Computed values

compound	space group	case	theory	volume per atom [Å3/atom]	experiment
β-bismuth monoiodide	-	+0.5% (100) biaxial strain	rev-vdW-DF2	41	unstrained BiI (C2/m): volume = 39.78 Å³/atom (diffraction)
NbZr2O6	P-3m1	-0.5% (11-20) biaxial strain	DFT-PBE	11	-
zinc silicon nitride	R3m	-	revPBE	11	-
Ga2Al3BN6	P3m1	-	DFT-PBE	10	-
Ge3CO8	C2	-	SevenNet-0+D3(BJ) (machine-learned potential)	12	-
GeSiC2	P3m1	-1% (0001) biaxial strain	PET-OMat-S+D3(BJ) (machine-learned potential)	11	-
Ti2NbVN4	Pmmm	-3% (001) biaxial strain	PET-OMAD-S (machine-learned potential)	9	-
Sr2MnSnO6	I4/m	-	DFT-PBEsol	12	-